Calculated properties

MoW2S9 (Cmmm, orthorhombic) / PBE / volume 28.0 Å³/atom
NiCo3Si8 (I4/mmm, tetragonal), biaxially strained by -1% in the (001) plane / GFN1-xTB (tight binding) / volume 13.8 Å³/atom
h-FeLuO3 (P6_3cm, hexagonal) / PBE / volume 12.0 Å³/atom; vs measured: FeLuO3 (Pnma): volume 10.94 Å³/atom (diffraction)
BaSrMg4Bi4 (P-3m1) / PET-MAD-S 1.6 (machine-learned potential) / volume 33.5 Å³/atom
InCu2Ag (F-43m, cubic), at p = 8 GPa / WC / volume 14.5 Å³/atom
Mg4CdZnO6 (P-3m1), -1% uniaxial strain along [11-20] / PBEsol / volume 10.0 Å³/atom
HfTi2CrN4 (P2/m, monoclinic) / PET-OMat-S (machine-learned potential) / volume 10.0 Å³/atom
ZrSi2O6 (C222, orthorhombic), at p = 3 GPa / PBEsol / volume 16.7 Å³/atom